CaNiH3 (Pm-3m): calculated and measured properties

Volume
- measured: 8.96 Å³/atom (diffraction)
- calculated, SevenNet-l3i5 (machine-learned potential): 8.777 Å³/atom
- calculated, DFT (PBEsol): 8.42 Å³/atom
- calculated, DFT-LDA: 8.161 Å³/atom
- calculated, revPBE: 8.978 Å³/atom
- calculated, MACE-MPA-0 (machine-learned potential): 8.876 Å³/atom
- calculated, r2SCAN meta-GGA: 8.57 Å³/atom
- calculated, r²SCAN+rVV10: 8.49 Å³/atom
- calculated, DFT (PBE): 8.757 Å³/atom
- calculated, SCAN: 8.541 Å³/atom
- calculated, revTPSS: 8.66 Å³/atom

Lattice constant a
- measured: 3.552 Å (powder)
- calculated, DFT (PBEsol): 3.479 Å